[r²SCAN+D4] TiOBr (Pmmn): lattice parameter along the a axis = 3.493 Å, unit-cell parameter b = 3.766 Å, cell parameter along the c axis = 8.610 Å; vs measured: a = 3.485 Å (short in-plane axis, on the paper's own axes)
[r2SCAN] I₂O₆Pd (#61): cohesive energy (Ec) = 2.93 eV/atom
[LAK] Lu₅Si₃ (#193): volume per atom = 22.6 Å^3/atom; vs measured: volume = 22.35 Å³/atom (diffraction)
[optB86b-vdW] Tl2Hg3Te4 (C2/c): computed band gap = 0.48 eV; vs measured: optical gap = 0.9 eV (at an unstated temperature)